With r2SCAN+rVV10, we obtain for TaNbCo in P4/nbm a density of states within about 0.4 eV of the Fermi level of 0.889 states/eV per atom.

With r2SCAN, we obtain for rhombohedral intermetallic NbWCo9Cu in R3m, No. 160 a density of states within about 0.4 eV of the Fermi level of 0.748 states/eV per atom, a spin polarisation near the Fermi level of -59.51 %, a shear modulus (Hill average) of 93.72 GPa, a Young's modulus (Hill average) of 247.4 GPa, an elastic constant C11 of 369.8 GPa and an elastic constant C12 of 196.9 GPa.

Calculations on orthorhombic intermetallic Mg5Ir6Al in Immm, No. 71 with r2SCAN+SOC yield a density of states within about 0.4 eV of the Fermi level of 0.650 states/eV per atom.

Calculations on TiMoGe in Pnma with OFR2 yield a density of states within about 0.4 eV of the Fermi level of 0.529 states/eV per atom.

Calculations on Ti2FeNi9 in P4/mmm with PBEsol yield a density of states within about 0.4 eV of the Fermi level of 0.596 states/eV per atom, a spin polarisation near the Fermi level of -22.06 %, a shear modulus (Hill average) of 108.8 GPa, a Young's modulus (Hill average) of 279.8 GPa, an elastic constant C11 of 314.7 GPa and an elastic constant C12 of 165.1 GPa.

With OFR2, we obtain for trigonal ordered Hf0.5Zr0.5Fe2 in P-3m1, No. 164 a density of states within about 0.4 eV of the Fermi level of 0.705 states/eV per atom, a spin polarisation near the Fermi level of -8.43 % and a largest spin moment on one atom of 2.224 μB.

Calculations on USb2 in P4/nmm with PBEsol+SOC yield a density of states within about 0.4 eV of the Fermi level of 1.642 states/eV per atom, a largest spin moment on one atom of 1.410 μB and a largest orbital moment on one atom, in size of 2.439 μB. As measured, USb2 (P4/nmm) has an ordered moment of 1.9 μB (ZrSiS type, for U).

With r2SCAN, we obtain for monoclinic intermetallic MgCd2Sc6Al3 in C2/m, No. 12 (same cell size and shape as MgCd2Sc6In3) a density of states within about 0.4 eV of the Fermi level of 0.685 states/eV per atom, a shear modulus (Hill average) of 34.76 GPa, a Young's modulus (Hill average) of 86.23 GPa, a Poisson's ratio (Hill average) of 0.240, a longitudinal speed of sound in a polycrystal of 5.215 km/s and a transverse speed of sound in a polycrystal of 3.048 km/s.

With PBEsol, we obtain for monoclinic intermetallic VAu4 in C2/m, No. 12 ((001) plane strained biaxially by -0.8%) a density of states within about 0.4 eV of the Fermi level of 0.760 states/eV per atom, a largest spin moment on one atom of 2.002 μB, an energy relative to the unstrained cell of 1.211 meV/atom and a mean in-plane stress, positive in tension of -1.571 GPa. Experimentally, unstrained VAu4 (I4/m) has an ordered moment of 1 μB (for V, pulsed-field magnetization).

Calculations on trigonal CHfNbS in P-3m1, No. 164 with HSE06 yield a density of states within about 0.4 eV of the Fermi level of 0.253 states/eV per atom.

Calculations on rhombohedral Se8Te3W in R-3m, No. 166 with LDA (remark: doubtful: the average over energy may be far from the value at the Fermi level itself, and can even change the other way) yield a density of states within about 0.4 eV of the Fermi level of 0.361 states/eV per atom.

Calculations on LaRu4Sb12 in Im-3 (+1.5% uniaxial strain along [001], other dimensions held) with PBEsol yield a density of states within about 0.4 eV of the Fermi level of 0.522 states/eV per atom, an energy relative to the unstrained cell of 3.325 meV/atom and a uniaxial stress, positive in tension of 3.010 GPa.

With rSCAN, we obtain for tetragonal intermetallic CrAu6In in P4/mmm, No. 123 (FM) a density of states within about 0.4 eV of the Fermi level of 0.373 states/eV per atom, a spin polarisation near the Fermi level of 6.41 % and a largest spin moment on one atom of 3.964 μB.

With HISS, we obtain for InPd4BiSb2 in P1 a density of states within about 0.4 eV of the Fermi level of 0.315 states/eV per atom.

Calculations on triclinic Cu2HgSe2SnTe2 in P1, No. 1 with LDA yield a density of states within about 0.4 eV of the Fermi level of 0.159 states/eV per atom.

With rev-vdW-DF2, we obtain for hexagonal intermetallic Ba5Ga5Sn in P-6m2, No. 187 ((0001) plane strained biaxially by +3.6%) a density of states within about 0.4 eV of the Fermi level of 0.424 states/eV per atom.